Task: estimate the revPBE result for LaYAl2O6 [R32, no. 155] (+2.4% [0001] uniaxial strain).
Answer: electron effective mass m* 1.27 mₑ

Q: What does PW91 give for LiSbS2 [P4/mmm, no. 123] (remark: doubtful: it includes the strain energy of another functional's geometry)?
A: The structural energy difference relative to the P-3m1 form is -6.15 meV per atom.

Task: estimate the PBE+U result for Pb3ZrTi2O9 [P4mm, no. 99].
Answer: electron effective mass m* 1.09 mₑ

Q: What does DFT-PBEsol give for InGaN2 [Cm, no. 8] (-4.5% [001] uniaxial strain)?
A: The cell length a is 12.29 Å, the b lattice parameter is 3.408 Å, the c lattice constant is 5.578 Å, the theoretical density is 6.748 g/cm³, the mean NN distance is 1.987 Å and the d_min(In–first shell) is 2.096 Å.

Q: What does DFT-PBE give for BaMnO2 [R-3m, no. 166]?
A: The net magnetic moment μ is 1.25 μB/atom.

Experiment gives ZrSSe (P-3m1) a band gap of 1.46 eV (single crystal, n-type, approximate).
Q: What does DFT-PBE give for ZrSSe [P3m1]?
A: The calculated bandgap is 0.41 eV.

Task: estimate the PET-MAD-S 1.6 (machine-learned potential) result for PtPd [Imma, no. 74].
Answer: relative energy vs. R-3m ordering 10.06 meV per atom

Task: estimate the rev-vdW-DF2 result for hafnium ditelluride (HfTe2) [P-3m1, no. 164] (biaxial ε_∥ = -2%, (0001) plane).
Answer: lowest q = 0 optical phonon frequency ν_opt (minus sign if imaginary) 94.89 cm^-1

Task: estimate the DFT-r2SCAN result for marcasite iron disulfide.
Answer: calculated smallest direct gap 1.592 eV

Q: What does DFT-PBE give for CdLa2P2Te [P-6m2, no. 187]?
A: The second-order elastic constant C44 is -3.41 GPa.

Q: What does GW (G0W0 from PBE) give for Sn3PtS6Se2 [Cm] (at 3 GPa)?
A: The calculated bandgap is 1.28 eV.

Q: What does DFT-r2SCAN give for NaLiTa2Se6 [Cmmm, no. 65]?
A: The atomic volume is 23.4 Å^3/atom.

Q: What does DFT-PBEsol give for tetragonal perovskite barium titanate (biaxial ε_∥ = +1%, (001) plane)?
A: The lattice strain perpendicular to the (001) planes is -1.143 %.

Measurements on SrGaSnH (P3m1) find a volume of 22.59 Å³/atom (diffraction).
Task: estimate the PET-OMAD-S (machine-learned potential) result for SrGaSnH [P3m1, no. 156].
Answer: atomic volume 21.2 Å^3/atom

Q: What does PET-OMat-S (machine-learned potential) give for germanium nitride (Ge3N4) [P31c, no. 159] (biaxial ε_∥ = -2%, (0001) plane)?
A: The E(ε) − E(0) is 10.88 meV per atom and the half-trace of the in-plane stress tensor (compression negative) is -6.862 GPa.

Q: What does DFT-PBEsol give for anti-CdCl2-type cesium oxide [R-3m, no. 166]?
A: The lowest q = 0 optical phonon frequency ν_opt (minus sign if imaginary) is 51.49 cm^-1, the ε_∞ (isotropic average) is 4.666 and the zero-frequency electronic refractive index (directional average) is 2.160.

Task: estimate the DFT-HSE06 result for GeSc2Se2Te2 [I-4m2, no. 119] (biaxial ε_∥ = +2%, (001) plane).
Answer: calculated bandgap 1.22 eV

Q: What does PET-OMat-S (machine-learned potential) give for LuNi2Ge2 [I4/mmm, no. 139]?
A: The atomic volume is 15.7 Å^3/atom.

Q: What does SevenNet-l3i5 (machine-learned potential) give for CaF2-type nickel disilicide (remark: without LO-TO splitting)?
A: The maximum zone-center phonon frequency (no LO-TO splitting) is 274 cm^-1.

Q: What does DFT-PBEsol give for Pb2SSe [Fd-3m]?
A: The ΔE_f is -0.54 eV per atom.

Experimentally, InS (Pnnm) at ambient pressure has a volume of 23.29 Å³/atom (diffraction).
Q: What does SevenNet-0 (machine-learned potential) give for orthorhombic indium monosulfide (pressure: 2 GPa)?
A: The atomic volume is 23.2 Å^3/atom.

Q: What does PET-MAD-S 1.6 (machine-learned potential) give for RhPtAl2 [P4/mmm] (-2.25% biaxial strain in the (001) plane, other dimensions held)?
A: The E(ε) − E(0) is 17.02 meV per atom and the half-trace of the in-plane stress tensor (compression negative) is -9.139 GPa.

Q: What does r2SCAN+rVV10 give for PtSeTe [P3m1, no. 156] (pressure: 2 GPa)?
A: The atomic volume is 21.9 Å^3/atom.

Task: estimate the PBE+U result for titanium orthosilicate (TiSiO4) [P-3m1, no. 164].
Answer: electron effective mass m* 1.40 mₑ